Relaxed structures from a DFT study of Pb on Mo's site in MoTe2 (P63/mmc)

They can include metastable forms and reference structures, such as a clean host or a free molecule. Learned potentials proposed many of the starting structures, and made any amorphous part.

A periodic cell (Mo17PbTe36, charge +1, net moment 1 μB), relaxed in HSE06:
54
Lattice="10.6266 0 0 5.3133 9.2029 0 0 0 14.1809" pbc="T T T"
Te 12.386 7.205 1.646
Te 1.995 0.847 1.703
Te 8.675 0.909 1.74
Te 5.347 0.994 1.654
Te 10.595 4.391 1.708
Te 8.909 7.198 1.682
Te 3.474 4.049 1.818
Te 7.082 4.088 1.796
Te 5.31 7.149 1.785
Mo 3.727 1.933 3.542
Mo 6.919 1.997 3.546
Pb 10.705 2.111 3.54
Mo 5.288 5.102 3.542
Mo 8.798 5.281 3.543
Mo 12.411 5.344 3.544
Mo 7.184 8.049 3.542
Mo 14.051 8.048 3.539
Mo 10.683 8.213 3.542
Te 8.675 0.912 5.343
Te 3.474 4.05 5.268
Te 7.082 4.089 5.292
Te 5.309 7.151 5.297
Te 1.992 0.846 5.376
Te 5.343 0.992 5.432
Te 10.598 4.391 5.38
Te 8.91 7.195 5.403
Te 12.39 7.209 5.439
Te 3.541 2.043 8.863
Te 7.084 2.045 8.861
Te 10.626 2.044 8.86
Te 5.307 5.109 8.859
Te 8.849 5.112 8.861
Te 12.397 5.112 8.861
Te 7.079 8.176 8.864
Te 10.626 8.181 8.868
Te 14.171 8.181 8.863
Mo 1.774 1.024 10.633
Mo 5.317 1.03 10.632
Mo 8.86 1.027 10.632
Mo 3.543 4.092 10.632
Mo 7.082 4.093 10.631
Mo 10.628 4.096 10.631
Mo 5.314 7.155 10.633
Mo 8.855 7.159 10.632
Mo 12.405 7.16 10.631
Te 3.541 2.044 12.402
Te 7.085 2.045 12.402
Te 10.625 2.046 12.403
Te 5.308 5.107 12.405
Te 8.849 5.111 12.399
Te 12.397 5.112 12.4
Te 7.08 8.175 12.402
Te 10.627 8.179 12.395
Te 14.169 8.179 12.402

A periodic cell (Mo17PbTe36, charge -2), relaxed in HSE06:
54
Lattice="10.6266 0 0 5.3133 9.2029 0 0 0 14.1809" pbc="T T T"
Te 1.991 0.798 1.637
Te 10.556 4.379 1.642
Te 5.322 0.989 1.686
Te 12.383 7.171 1.699
Te 8.752 0.946 1.816
Te 3.462 4.031 1.822
Te 7.073 4.076 1.805
Te 5.305 7.123 1.804
Te 8.892 7.171 1.755
Mo 3.646 1.923 3.545
Mo 6.93 1.996 3.543
Pb 10.918 2.203 3.544
Mo 5.28 5.073 3.545
Mo 8.827 5.205 3.546
Mo 12.352 5.238 3.545
Mo 7.151 8.082 3.544
Mo 14.078 8.05 3.547
Mo 10.66 8.197 3.545
Te 8.754 0.946 5.272
Te 3.461 4.032 5.268
Te 7.073 4.074 5.282
Te 5.307 7.121 5.289
Te 8.892 7.171 5.335
Te 5.324 0.989 5.403
Te 12.383 7.169 5.392
Te 1.995 0.797 5.45
Te 10.556 4.374 5.45
Te 3.538 2.028 8.863
Te 7.081 2.023 8.858
Te 10.621 2.029 8.864
Te 5.305 5.093 8.857
Te 8.843 5.095 8.861
Te 12.392 5.096 8.861
Te 7.073 8.156 8.861
Te 10.617 8.164 8.865
Te 14.163 8.168 8.855
Mo 1.774 1.003 10.635
Mo 5.312 1.012 10.639
Mo 8.852 1.008 10.636
Mo 3.538 4.075 10.636
Mo 7.079 4.072 10.635
Mo 10.622 4.085 10.637
Mo 5.306 7.142 10.637
Mo 8.846 7.141 10.636
Mo 12.4 7.144 10.634
Te 3.535 2.027 12.412
Te 7.083 2.024 12.417
Te 10.622 2.028 12.408
Te 5.305 5.092 12.415
Te 8.84 5.095 12.41
Te 12.394 5.098 12.409
Te 7.074 8.158 12.411
Te 10.62 8.16 12.407
Te 14.161 8.166 12.414

A periodic cell (Mo17PbTe36, charge -2), relaxed in HSE06 with forces of up to 0.11 eV/Å left:
54
Lattice="10.6266 0 0 5.3133 9.2029 0 0 0 14.1809" pbc="T T T"
Te 1.984 0.799 1.638
Te 5.325 0.982 1.677
Te 10.564 4.354 1.657
Te 8.907 7.167 1.718
Te 12.381 7.186 1.676
Te 8.735 0.949 1.783
Te 3.452 4.029 1.837
Te 7.076 4.071 1.817
Te 5.303 7.137 1.815
Mo 3.667 1.894 3.545
Mo 6.939 1.97 3.544
Pb 10.872 2.16 3.544
Mo 5.277 5.077 3.545
Mo 8.836 5.233 3.546
Mo 12.337 5.291 3.546
Mo 7.201 8.068 3.544
Mo 14.05 8.072 3.547
Mo 10.657 8.195 3.545
Te 8.737 0.949 5.306
Te 3.452 4.029 5.254
Te 7.077 4.07 5.272
Te 5.304 7.136 5.278
Te 1.986 0.799 5.448
Te 5.327 0.982 5.413
Te 10.563 4.35 5.436
Te 8.907 7.167 5.372
Te 12.38 7.185 5.416
Te 3.539 2.029 8.863
Te 7.081 2.026 8.858
Te 10.622 2.029 8.864
Te 5.305 5.095 8.857
Te 8.845 5.096 8.861
Te 12.393 5.096 8.861
Te 7.075 8.157 8.862
Te 10.619 8.166 8.867
Te 14.164 8.168 8.856
Mo 1.774 1.003 10.635
Mo 5.312 1.014 10.638
Mo 8.851 1.008 10.636
Mo 3.538 4.076 10.636
Mo 7.079 4.073 10.635
Mo 10.622 4.084 10.637
Mo 5.307 7.143 10.636
Mo 8.848 7.142 10.636
Mo 12.4 7.145 10.634
Te 3.536 2.028 12.412
Te 7.083 2.026 12.416
Te 10.622 2.029 12.408
Te 5.306 5.094 12.414
Te 8.842 5.095 12.409
Te 12.395 5.098 12.409
Te 7.076 8.159 12.411
Te 10.621 8.161 12.405
Te 14.163 8.166 12.413

A periodic cell (Mo17PbTe36, charge -3, net moment 1 μB), relaxed in HSE06:
54
Lattice="10.6266 0 0 5.3133 9.2029 0 0 0 14.1809" pbc="T T T"
Te 2.01 0.838 1.604
Te 10.609 4.361 1.614
Te 8.711 0.928 1.748
Te 5.334 0.99 1.686
Te 8.927 7.181 1.733
Te 12.399 7.178 1.687
Te 3.485 4.04 1.844
Te 7.115 4.081 1.831
Te 5.333 7.16 1.825
Mo 3.673 1.91 3.549
Mo 6.951 1.974 3.548
Pb 10.815 2.134 3.55
Mo 10.69 8.206 3.55
Mo 5.304 5.09 3.55
Mo 8.889 5.236 3.551
Mo 12.358 5.269 3.55
Mo 7.226 8.101 3.55
Mo 14.067 8.074 3.554
Te 3.484 4.041 5.256
Te 7.116 4.079 5.266
Te 5.335 7.158 5.28
Te 8.71 0.927 5.354
Te 5.337 0.989 5.412
Te 8.928 7.179 5.367
Te 12.397 7.173 5.415
Te 2.014 0.838 5.492
Te 10.607 4.356 5.488
Te 3.542 2.045 8.866
Te 7.081 2.042 8.864
Te 10.624 2.046 8.868
Te 5.31 5.112 8.858
Te 8.847 5.112 8.863
Te 12.396 5.11 8.863
Te 7.076 8.172 8.862
Te 10.619 8.182 8.867
Te 14.167 8.182 8.859
Mo 1.776 1.018 10.639
Mo 5.314 1.029 10.645
Mo 8.855 1.024 10.641
Mo 3.545 4.094 10.641
Mo 7.081 4.092 10.641
Mo 10.625 4.101 10.643
Mo 5.312 7.156 10.642
Mo 8.848 7.157 10.641
Mo 12.402 7.158 10.636
Te 3.537 2.044 12.419
Te 7.085 2.042 12.422
Te 10.625 2.044 12.415
Te 5.31 5.11 12.424
Te 8.844 5.112 12.419
Te 12.399 5.114 12.416
Te 7.079 8.174 12.419
Te 10.623 8.174 12.415
Te 14.163 8.179 12.418

A periodic cell (Mo17PbTe36, charge -4), relaxed in HSE06:
54
Lattice="10.6266 0 0 5.3133 9.2029 0 0 0 14.1809" pbc="T T T"
Te 8.634 0.875 1.583
Te 2.002 0.893 1.663
Te 5.346 0.998 1.71
Te 10.649 4.336 1.667
Te 12.41 7.187 1.724
Te 3.521 4.06 1.827
Te 7.125 4.077 1.822
Te 5.333 7.165 1.827
Te 8.902 7.172 1.752
Mo 7.004 1.988 3.545
Pb 10.592 2.013 3.55
Mo 12.405 5.247 3.549
Mo 7.189 8.12 3.55
Mo 3.685 1.96 3.551
Mo 5.319 5.092 3.55
Mo 8.885 5.211 3.551
Mo 14.106 8.113 3.557
Mo 10.667 8.196 3.55
Te 3.52 4.061 5.274
Te 7.127 4.072 5.271
Te 5.337 7.16 5.282
Te 8.903 7.171 5.349
Te 2.007 0.89 5.435
Te 5.356 0.995 5.388
Te 10.648 4.329 5.435
Te 12.407 7.176 5.38
Te 8.634 0.875 5.518
Te 5.316 5.117 8.848
Te 3.545 2.047 8.865
Te 7.084 2.046 8.865
Te 10.628 2.051 8.863
Te 8.851 5.114 8.863
Te 12.398 5.111 8.861
Te 7.079 8.171 8.858
Te 10.624 8.186 8.864
Te 14.174 8.184 8.856
Mo 1.777 1.019 10.636
Mo 5.317 1.033 10.647
Mo 8.862 1.027 10.64
Mo 3.555 4.099 10.641
Mo 7.077 4.098 10.639
Mo 10.628 4.102 10.645
Mo 5.315 7.15 10.642
Mo 8.854 7.16 10.641
Mo 12.408 7.159 10.634
Te 3.539 2.046 12.42
Te 7.091 2.046 12.424
Te 10.631 2.045 12.418
Te 5.318 5.113 12.434
Te 8.844 5.114 12.421
Te 12.402 5.116 12.416
Te 7.082 8.177 12.42
Te 10.63 8.176 12.418
Te 14.169 8.179 12.417

A periodic cell (Mo17PbTe36, charge -4, net moment 2 μB), relaxed in HSE06 with forces of up to 0.13 eV/Å left:
54
Lattice="10.6266 0 0 5.3133 9.2029 0 0 0 14.1809" pbc="T T T"
Te 8.664 0.877 1.634
Te 1.963 0.884 1.701
Te 5.339 0.99 1.676
Te 10.657 4.342 1.675
Te 8.917 7.181 1.686
Te 12.387 7.194 1.698
Te 3.519 4.054 1.835
Te 7.149 4.066 1.831
Te 5.334 7.162 1.836
Mo 6.969 1.94 3.547
Pb 10.587 2.066 3.547
Mo 3.711 1.929 3.551
Mo 5.328 5.08 3.552
Mo 8.902 5.288 3.551
Mo 12.396 5.279 3.552
Mo 7.255 8.083 3.55
Mo 14.046 8.104 3.552
Mo 10.65 8.199 3.55
Te 3.519 4.055 5.268
Te 7.15 4.065 5.267
Te 5.337 7.162 5.269
Te 1.963 0.884 5.397
Te 5.345 0.989 5.423
Te 10.655 4.336 5.428
Te 8.917 7.18 5.415
Te 12.385 7.192 5.404
Te 8.666 0.879 5.461
Te 3.544 2.048 8.87
Te 7.09 2.046 8.874
Te 10.627 2.051 8.875
Te 5.311 5.111 8.864
Te 8.851 5.107 8.863
Te 12.4 5.113 8.873
Te 7.083 8.175 8.879
Te 10.626 8.186 8.88
Te 14.168 8.179 8.864
Mo 1.776 1.033 10.639
Mo 5.326 1.04 10.643
Mo 8.861 1.02 10.641
Mo 3.547 4.096 10.642
Mo 7.087 4.094 10.64
Mo 10.623 4.106 10.642
Mo 8.867 7.138 10.64
Mo 5.301 7.154 10.64
Mo 12.407 7.159 10.64
Te 3.542 2.046 12.415
Te 7.093 2.045 12.411
Te 10.627 2.05 12.406
Te 5.313 5.112 12.417
Te 8.849 5.106 12.419
Te 12.401 5.113 12.408
Te 7.084 8.174 12.401
Te 10.626 8.181 12.402
Te 14.169 8.178 12.415

A periodic cell (Mo17PbTe36), relaxed in HSE06:
54
Lattice="10.6266 0 0 5.3133 9.2029 0 0 0 14.1809" pbc="T T T"
Te 5.366 1.001 1.629
Te 12.403 7.228 1.626
Te 2 0.848 1.712
Te 10.599 4.394 1.713
Te 8.929 7.205 1.72
Te 8.689 0.92 1.76
Te 3.421 4.019 1.845
Te 7.069 4.102 1.805
Te 5.312 7.13 1.799
Mo 3.757 1.879 3.544
Mo 6.91 2.003 3.541
Pb 10.694 2.104 3.543
Mo 5.254 5.078 3.542
Mo 8.805 5.251 3.544
Mo 12.37 5.394 3.541
Mo 14.052 8.041 3.544
Mo 7.166 8.064 3.54
Mo 10.72 8.239 3.542
Te 3.42 4.021 5.239
Te 8.69 0.919 5.325
Te 7.069 4.101 5.279
Te 5.313 7.13 5.285
Te 2.001 0.847 5.369
Te 10.599 4.393 5.375
Te 8.928 7.207 5.365
Te 5.369 0.999 5.456
Te 12.402 7.224 5.458
Te 3.542 2.042 8.861
Te 7.086 2.046 8.861
Te 10.627 2.045 8.861
Te 5.306 5.107 8.857
Te 8.848 5.112 8.859
Te 12.396 5.113 8.86
Te 7.08 8.174 8.862
Te 10.625 8.181 8.868
Te 14.172 8.183 8.859
Mo 1.777 1.021 10.632
Mo 5.319 1.031 10.633
Mo 8.861 1.027 10.632
Mo 3.541 4.09 10.632
Mo 7.082 4.093 10.632
Mo 10.627 4.099 10.632
Mo 5.314 7.155 10.632
Mo 8.854 7.158 10.632
Mo 12.407 7.161 10.63
Te 3.541 2.042 12.404
Te 7.088 2.046 12.404
Te 10.627 2.046 12.403
Te 5.305 5.107 12.406
Te 8.848 5.111 12.402
Te 12.396 5.114 12.402
Te 7.08 8.174 12.404
Te 10.626 8.178 12.395
Te 14.172 8.181 12.403

A periodic cell (Mo17PbTe36, net moment 2 μB), relaxed in HSE06:
54
Lattice="10.6266 0 0 5.3133 9.2029 0 0 0 14.1809" pbc="T T T"
Te 1.981 0.864 1.708
Te 8.672 0.911 1.738
Te 5.34 0.994 1.655
Te 10.592 4.369 1.702
Te 8.9 7.194 1.689
Te 12.385 7.203 1.665
Te 3.49 4.056 1.846
Te 7.094 4.08 1.79
Te 5.309 7.156 1.781
Mo 3.717 1.909 3.542
Mo 6.925 1.994 3.542
Pb 10.695 2.115 3.542
Mo 5.332 5.121 3.542
Mo 8.81 5.284 3.543
Mo 12.366 5.335 3.542
Mo 7.19 8.06 3.54
Mo 14.07 8.061 3.543
Mo 10.671 8.219 3.542
Te 3.49 4.056 5.238
Te 8.672 0.911 5.346
Te 7.094 4.079 5.294
Te 5.311 7.155 5.303
Te 1.981 0.863 5.373
Te 5.341 0.993 5.429
Te 10.593 4.368 5.385
Te 8.9 7.194 5.395
Te 12.385 7.202 5.42
Te 3.542 2.044 8.861
Te 7.085 2.045 8.861
Te 10.626 2.044 8.86
Te 5.309 5.109 8.857
Te 8.85 5.111 8.861
Te 12.398 5.112 8.86
Te 7.08 8.177 8.863
Te 10.625 8.181 8.868
Te 14.17 8.181 8.861
Mo 1.776 1.023 10.633
Mo 5.316 1.03 10.633
Mo 8.859 1.025 10.632
Mo 3.543 4.091 10.632
Mo 7.083 4.093 10.632
Mo 10.628 4.097 10.631
Mo 5.314 7.156 10.632
Mo 8.853 7.158 10.632
Mo 12.405 7.159 10.632
Te 3.541 2.044 12.405
Te 7.086 2.044 12.404
Te 10.626 2.045 12.404
Te 5.309 5.109 12.407
Te 8.85 5.111 12.401
Te 12.398 5.112 12.402
Te 7.08 8.176 12.403
Te 10.626 8.178 12.396
Te 14.169 8.18 12.403

A periodic cell (Mo17PbTe36, charge -2, net moment 2 μB), relaxed in HSE06 with forces of up to 0.14 eV/Å left:
54
Lattice="10.6266 0 0 5.3133 9.2029 0 0 0 14.1809" pbc="T T T"
Te 10.592 4.384 1.644
Te 1.975 0.873 1.674
Te 8.678 0.911 1.687
Te 5.337 0.991 1.658
Te 8.889 7.21 1.686
Te 12.382 7.208 1.689
Te 3.48 4.053 1.847
Te 7.117 4.067 1.818
Te 5.311 7.148 1.793
Mo 3.718 1.902 3.542
Mo 6.947 1.954 3.539
Pb 10.691 2.125 3.539
Mo 5.319 5.103 3.542
Mo 8.847 5.3 3.544
Mo 12.354 5.302 3.542
Mo 7.184 8.061 3.542
Mo 14.077 8.089 3.545
Mo 10.64 8.235 3.542
Te 3.481 4.053 5.237
Te 7.116 4.063 5.263
Te 5.312 7.147 5.293
Te 1.976 0.874 5.406
Te 8.678 0.912 5.395
Te 5.34 0.991 5.424
Te 10.593 4.381 5.443
Te 8.891 7.211 5.399
Te 12.38 7.204 5.397
Te 3.542 2.043 8.858
Te 7.085 2.043 8.859
Te 10.627 2.047 8.859
Te 5.31 5.108 8.851
Te 8.848 5.112 8.858
Te 12.399 5.112 8.855
Te 7.077 8.177 8.858
Te 10.623 8.181 8.861
Te 14.172 8.181 8.854
Mo 1.776 1.022 10.632
Mo 5.316 1.027 10.634
Mo 8.86 1.025 10.632
Mo 3.546 4.092 10.632
Mo 7.082 4.093 10.633
Mo 10.629 4.101 10.633
Mo 5.314 7.152 10.633
Mo 8.853 7.159 10.632
Mo 12.405 7.16 10.629
Te 3.54 2.043 12.408
Te 7.087 2.042 12.409
Te 10.627 2.046 12.406
Te 5.31 5.107 12.414
Te 8.848 5.112 12.406
Te 12.4 5.114 12.406
Te 7.079 8.177 12.406
Te 10.627 8.175 12.403
Te 14.169 8.178 12.406

A periodic cell (Mo17PbTe36, charge -1, net moment 3 μB), relaxed in HSE06 with forces of up to 0.12 eV/Å left:
54
Lattice="10.6266 0 0 5.3133 9.2029 0 0 0 14.1809" pbc="T T T"
Te 1.995 0.865 1.67
Te 8.654 0.904 1.685
Te 5.329 0.991 1.674
Te 10.608 4.377 1.672
Te 8.893 7.189 1.691
Te 12.383 7.204 1.684
Te 3.491 4.063 1.835
Te 7.102 4.073 1.805
Te 5.309 7.165 1.795
Mo 3.698 1.934 3.542
Mo 6.95 1.984 3.54
Pb 10.677 2.095 3.542
Mo 5.317 5.112 3.542
Mo 8.822 5.278 3.543
Mo 12.382 5.312 3.543
Mo 7.186 8.07 3.541
Mo 14.078 8.091 3.544
Mo 10.652 8.206 3.542
Te 3.491 4.063 5.249
Te 7.102 4.071 5.277
Te 5.311 7.164 5.29
Te 1.996 0.864 5.41
Te 8.654 0.904 5.399
Te 5.332 0.99 5.409
Te 10.608 4.376 5.416
Te 8.894 7.188 5.393
Te 12.382 7.202 5.402
Te 3.543 2.045 8.861
Te 7.083 2.045 8.861
Te 10.627 2.046 8.86
Te 5.31 5.111 8.854
Te 8.85 5.112 8.86
Te 12.398 5.112 8.858
Te 7.08 8.176 8.861
Te 10.624 8.182 8.863
Te 14.17 8.181 8.859
Mo 1.777 1.023 10.632
Mo 5.317 1.028 10.634
Mo 8.859 1.026 10.632
Mo 3.546 4.094 10.632
Mo 7.082 4.094 10.632
Mo 10.629 4.098 10.632
Mo 5.315 7.155 10.632
Mo 8.855 7.159 10.632
Mo 12.403 7.16 10.63
Te 3.541 2.045 12.406
Te 7.085 2.045 12.406
Te 10.627 2.045 12.404
Te 5.311 5.109 12.41
Te 8.849 5.111 12.403
Te 12.399 5.113 12.403
Te 7.081 8.176 12.405
Te 10.626 8.177 12.401
Te 14.169 8.178 12.403

A periodic cell (Mo17PbTe36, charge -1, net moment 1 μB), relaxed in HSE06:
54
Lattice="10.6266 0 0 5.3133 9.2029 0 0 0 14.1809" pbc="T T T"
Te 1.978 0.854 1.694
Te 8.704 0.933 1.738
Te 5.338 0.991 1.662
Te 10.587 4.369 1.697
Te 8.893 7.191 1.669
Te 12.378 7.208 1.673
Te 3.484 4.059 1.843
Te 7.096 4.075 1.801
Te 5.308 7.155 1.794
Mo 3.714 1.909 3.542
Mo 6.946 1.974 3.54
Pb 10.743 2.128 3.541
Mo 5.32 5.11 3.542
Mo 8.815 5.297 3.543
Mo 12.364 5.324 3.542
Mo 7.205 8.047 3.54
Mo 14.058 8.087 3.543
Mo 10.633 8.212 3.542
Te 3.485 4.059 5.242
Te 8.705 0.934 5.344
Te 7.096 4.073 5.282
Te 5.309 7.154 5.291
Te 1.977 0.853 5.386
Te 5.34 0.991 5.421
Te 10.588 4.367 5.389
Te 8.892 7.192 5.415
Te 12.377 7.207 5.411
Te 3.541 2.044 8.859
Te 7.084 2.043 8.86
Te 10.626 2.045 8.859
Te 5.308 5.109 8.854
Te 8.849 5.111 8.86
Te 12.397 5.112 8.857
Te 7.078 8.177 8.861
Te 10.623 8.18 8.865
Te 14.169 8.182 8.858
Mo 1.775 1.023 10.632
Mo 5.315 1.028 10.633
Mo 8.858 1.026 10.632
Mo 3.543 4.092 10.632
Mo 7.081 4.092 10.632
Mo 10.628 4.097 10.632
Mo 5.313 7.154 10.632
Mo 8.852 7.158 10.632
Mo 12.403 7.16 10.631
Te 3.54 2.044 12.407
Te 7.085 2.043 12.407
Te 10.626 2.046 12.405
Te 5.308 5.108 12.411
Te 8.849 5.11 12.402
Te 12.397 5.112 12.405
Te 7.079 8.177 12.405
Te 10.624 8.177 12.399
Te 14.169 8.18 12.404

A periodic cell (Mo17PbTe36, charge +1, net moment 3 μB), relaxed in HSE06:
54
Lattice="10.6266 0 0 5.3133 9.2029 0 0 0 14.1809" pbc="T T T"
Te 5.33 0.982 1.639
Te 1.996 0.829 1.702
Te 10.571 4.4 1.69
Te 8.905 7.197 1.674
Te 12.371 7.204 1.651
Te 8.683 0.917 1.809
Te 3.493 4.061 1.832
Te 7.089 4.084 1.79
Te 5.31 7.146 1.777
Mo 3.713 1.93 3.542
Mo 6.909 2.004 3.542
Pb 10.827 2.192 3.543
Mo 5.319 5.113 3.542
Mo 8.798 5.297 3.543
Mo 12.384 5.324 3.542
Mo 7.189 8.038 3.54
Mo 14.074 8.042 3.542
Mo 10.661 8.216 3.542
Te 8.682 0.918 5.275
Te 3.494 4.06 5.251
Te 7.089 4.083 5.294
Te 5.311 7.145 5.306
Te 1.997 0.826 5.381
Te 5.33 0.98 5.445
Te 10.573 4.4 5.396
Te 8.905 7.198 5.409
Te 12.372 7.204 5.432
Te 3.539 2.042 8.864
Te 7.083 2.042 8.863
Te 10.623 2.043 8.859
Te 5.306 5.107 8.857
Te 8.846 5.109 8.864
Te 12.395 5.111 8.863
Te 7.076 8.174 8.866
Te 10.623 8.179 8.867
Te 14.167 8.181 8.863
Mo 1.77 1.024 10.632
Mo 5.316 1.026 10.632
Mo 8.86 1.026 10.632
Mo 3.543 4.092 10.632
Mo 7.079 4.091 10.632
Mo 10.626 4.092 10.632
Mo 5.311 7.153 10.632
Mo 8.853 7.158 10.632
Mo 12.401 7.16 10.632
Te 3.539 2.042 12.402
Te 7.085 2.042 12.402
Te 10.623 2.044 12.405
Te 5.306 5.107 12.407
Te 8.846 5.109 12.399
Te 12.395 5.11 12.4
Te 7.076 8.174 12.4
Te 10.623 8.177 12.397
Te 14.167 8.18 12.402

A periodic cell (Mo17PbTe36, charge +3, net moment 1 μB), relaxed in DD-RSH-CAM with forces of up to 0.12 eV/Å left:
54
Lattice="10.6266 0 0 5.3133 9.2029 0 0 0 14.1809" pbc="T T T"
Te 5.334 0.984 1.645
Te 8.899 7.194 1.613
Te 12.367 7.195 1.636
Te 2.008 0.791 1.686
Te 10.546 4.432 1.695
Te 8.695 0.916 1.78
Te 3.486 4.058 1.809
Te 7.081 4.077 1.779
Te 5.302 7.152 1.762
Mo 3.718 1.942 3.54
Pb 10.834 2.184 3.545
Mo 5.312 5.119 3.543
Mo 8.725 5.344 3.545
Mo 12.412 5.338 3.545
Mo 7.204 7.96 3.539
Mo 14.047 8.035 3.537
Mo 10.641 8.193 3.543
Mo 6.906 1.998 3.552
Te 8.685 0.923 5.314
Te 3.484 4.06 5.276
Te 7.079 4.082 5.314
Te 5.302 7.156 5.316
Te 2.003 0.784 5.391
Te 5.318 0.984 5.444
Te 10.551 4.435 5.397
Te 12.373 7.207 5.448
Te 8.9 7.192 5.472
Te 5.303 5.109 8.85
Te 3.538 2.045 8.862
Te 7.084 2.043 8.856
Te 10.62 2.043 8.851
Te 8.843 5.108 8.862
Te 12.398 5.114 8.861
Te 7.072 8.174 8.866
Te 10.623 8.181 8.868
Te 14.168 8.183 8.857
Mo 1.764 1.032 10.634
Mo 5.324 1.031 10.629
Mo 8.857 1.022 10.632
Mo 3.547 4.094 10.632
Mo 7.075 4.095 10.632
Mo 10.63 4.085 10.63
Mo 5.312 7.151 10.633
Mo 8.85 7.156 10.631
Mo 12.408 7.167 10.634
Te 3.542 2.044 12.403
Te 7.087 2.042 12.405
Te 10.62 2.042 12.412
Te 5.306 5.106 12.415
Te 8.844 5.106 12.398
Te 12.396 5.11 12.401
Te 7.074 8.171 12.402
Te 10.624 8.178 12.395
Te 14.167 8.179 12.409

A periodic cell (Mo17PbTe36, charge +2, net moment 2 μB), relaxed in DD-RSH-CAM:
54
Lattice="10.6266 0 0 5.3133 9.2029 0 0 0 14.1809" pbc="T T T"
Te 5.325 0.983 1.647
Te 8.9 7.192 1.613
Te 2.006 0.792 1.686
Te 10.547 4.433 1.682
Te 12.37 7.204 1.655
Te 8.705 0.928 1.792
Te 3.502 4.072 1.824
Te 7.093 4.079 1.769
Te 5.309 7.147 1.762
Mo 3.706 1.936 3.542
Mo 6.924 2.005 3.542
Pb 10.858 2.201 3.542
Mo 5.349 5.122 3.542
Mo 8.73 5.348 3.547
Mo 12.392 5.316 3.542
Mo 7.208 7.966 3.538
Mo 14.083 8.052 3.543
Mo 10.626 8.19 3.542
Te 8.705 0.93 5.291
Te 3.503 4.07 5.261
Te 7.092 4.077 5.318
Te 5.311 7.148 5.321
Te 2.007 0.791 5.396
Te 5.326 0.981 5.438
Te 10.548 4.431 5.405
Te 12.371 7.203 5.428
Te 8.897 7.198 5.472
Te 3.537 2.042 8.859
Te 7.084 2.041 8.858
Te 10.623 2.043 8.853
Te 5.304 5.106 8.853
Te 8.843 5.108 8.861
Te 12.395 5.111 8.858
Te 7.073 8.172 8.863
Te 10.622 8.179 8.866
Te 14.167 8.182 8.857
Mo 1.768 1.025 10.632
Mo 5.316 1.029 10.63
Mo 8.862 1.026 10.631
Mo 3.543 4.092 10.632
Mo 7.077 4.091 10.632
Mo 10.627 4.09 10.631
Mo 5.31 7.153 10.632
Mo 8.851 7.157 10.631
Mo 12.403 7.16 10.633
Te 3.538 2.043 12.405
Te 7.085 2.04 12.405
Te 10.623 2.044 12.41
Te 5.304 5.106 12.411
Te 8.844 5.107 12.4
Te 12.394 5.11 12.404
Te 7.074 8.172 12.402
Te 10.623 8.177 12.397
Te 14.166 8.181 12.406

A periodic cell (Mo17PbTe36, charge +1, net moment 1 μB), relaxed in DD-RSH-CAM:
54
Lattice="10.6266 0 0 5.3133 9.2029 0 0 0 14.1809" pbc="T T T"
Te 5.348 0.994 1.648
Te 12.386 7.205 1.64
Te 1.998 0.847 1.687
Te 8.672 0.907 1.725
Te 10.595 4.394 1.692
Te 8.909 7.199 1.677
Te 3.474 4.048 1.815
Te 7.083 4.087 1.791
Te 5.309 7.15 1.78
Mo 3.726 1.932 3.542
Mo 6.922 1.995 3.547
Pb 10.706 2.112 3.54
Mo 5.289 5.102 3.542
Mo 8.801 5.279 3.543
Mo 12.409 5.343 3.544
Mo 7.183 8.052 3.542
Mo 14.051 8.051 3.538
Mo 10.683 8.214 3.542
Te 3.474 4.05 5.271
Te 7.083 4.088 5.297
Te 5.308 7.152 5.302
Te 1.994 0.844 5.392
Te 8.672 0.911 5.359
Te 5.343 0.992 5.438
Te 10.598 4.393 5.395
Te 8.91 7.195 5.408
Te 12.391 7.21 5.444
Te 3.541 2.043 8.859
Te 7.084 2.044 8.857
Te 10.626 2.044 8.856
Te 5.307 5.108 8.854
Te 8.849 5.111 8.857
Te 12.397 5.112 8.857
Te 7.079 8.176 8.861
Te 10.626 8.181 8.865
Te 14.171 8.181 8.858
Mo 1.774 1.024 10.633
Mo 5.318 1.031 10.632
Mo 8.86 1.027 10.632
Mo 3.544 4.092 10.632
Mo 7.082 4.093 10.631
Mo 10.628 4.096 10.631
Mo 5.314 7.155 10.633
Mo 8.855 7.159 10.632
Mo 12.406 7.16 10.632
Te 3.541 2.044 12.407
Te 7.085 2.045 12.406
Te 10.625 2.045 12.408
Te 5.307 5.107 12.41
Te 8.849 5.11 12.403
Te 12.396 5.112 12.404
Te 7.08 8.175 12.406
Te 10.627 8.179 12.398
Te 14.169 8.179 12.406

A periodic cell (Mo17PbTe36, charge -2), relaxed in DD-RSH-CAM:
54
Lattice="10.6266 0 0 5.3133 9.2029 0 0 0 14.1809" pbc="T T T"
Te 1.994 0.797 1.624
Te 10.557 4.383 1.63
Te 5.324 0.988 1.677
Te 12.384 7.174 1.69
Te 8.751 0.945 1.808
Te 3.458 4.028 1.821
Te 7.073 4.076 1.801
Te 5.306 7.123 1.801
Te 8.891 7.171 1.75
Mo 3.649 1.916 3.545
Mo 6.928 1.997 3.542
Pb 10.92 2.204 3.544
Mo 5.279 5.073 3.545
Mo 8.829 5.204 3.547
Mo 12.347 5.245 3.545
Mo 14.077 8.048 3.548
Mo 7.152 8.085 3.544
Mo 10.66 8.197 3.545
Te 8.753 0.945 5.281
Te 3.457 4.03 5.269
Te 7.073 4.074 5.285
Te 5.307 7.121 5.293
Te 8.891 7.17 5.34
Te 5.327 0.988 5.412
Te 12.383 7.172 5.402
Te 1.998 0.796 5.462
Te 10.556 4.377 5.463
Te 3.538 2.028 8.859
Te 7.081 2.023 8.854
Te 10.621 2.029 8.86
Te 5.305 5.093 8.853
Te 8.843 5.095 8.857
Te 12.392 5.095 8.857
Te 7.072 8.155 8.857
Te 10.617 8.164 8.862
Te 14.163 8.168 8.851
Mo 1.774 1.003 10.635
Mo 5.312 1.013 10.639
Mo 8.852 1.008 10.636
Mo 3.539 4.075 10.636
Mo 7.078 4.072 10.635
Mo 10.621 4.085 10.638
Mo 5.306 7.142 10.637
Mo 8.846 7.141 10.636
Mo 12.4 7.144 10.633
Te 3.535 2.027 12.415
Te 7.083 2.024 12.421
Te 10.621 2.028 12.412
Te 5.305 5.092 12.419
Te 8.839 5.095 12.414
Te 12.394 5.098 12.413
Te 7.074 8.158 12.415
Te 10.619 8.159 12.41
Te 14.161 8.166 12.418
